Calculated properties

Compound, Space group, System, expt., Functional, Result
WC-type MoP, -, -0.8% (0001) biaxial strain, -, DFT-LDA, DOS near EF (about ±0.2 eV) 0.355 states/eV per atom; ⟨vF⟩ 6.715 10⁵ m/s; E(ε) − E(0) 2.225 meV/atom; avg. in-plane stress (+ = tension) -3.410 GPa
ordered Cd₀.₅Zn₀.₅Te, P3m1, +3% (0001) biaxial strain, -, DFT-LDA, lowest ω_opt(Γ) (< 0 if imaginary) 35.46 cm^-1
AgIn, P2/m, -, -, r²SCAN, atomic volume 21 Å³/atom
O₂V(B), -, -0.8% (001) biaxial strain, unstrained VO2 (C2/m): volume = 11.42 Å³/atom (diffraction), PET-OMat-S (machine-learned potential), atomic volume 12 Å³/atom